First-principles data

SnGeSc4Se8 (space group R3m) by MACE-MPA-0 (machine-learned potential) => formation energy per atom -1.22 eV/atom
AlB2-type NbB2 (space group P6/mmm) by GGA-PBEsol => formation energy per atom -0.79 eV/atom; vs measured: formation enthalpy -255.9 kJ/mol, or -0.8841 eV/atom (298 K, fluorine bomb calorimetry)
AgGe₂P₃ (space group Imm2) by r²SCAN => formation energy per atom -0.01 eV/atom
SrLaScO₄ (strontium lanthanum scandium oxide) (space group I4mm) by WC => formation energy per atom -3.49 eV/atom
Pt7In (space group Fm-3m) by BLYP => formation energy per atom -0.16 eV/atom
CaLaAlSn (space group Amm2) by LDA => formation energy per atom -0.57 eV/atom
Ag₂AlInO₄ (silver aluminum indium oxide) (space group P2/m) by HSE06 => formation energy per atom -1.49 eV/atom
Y₂CuGe₆ (yttrium copper germanide) (space group Amm2) by LDA (remark: doubtful: it includes the strain energy of another functional's geometry) => formation energy per atom -0.50 eV/atom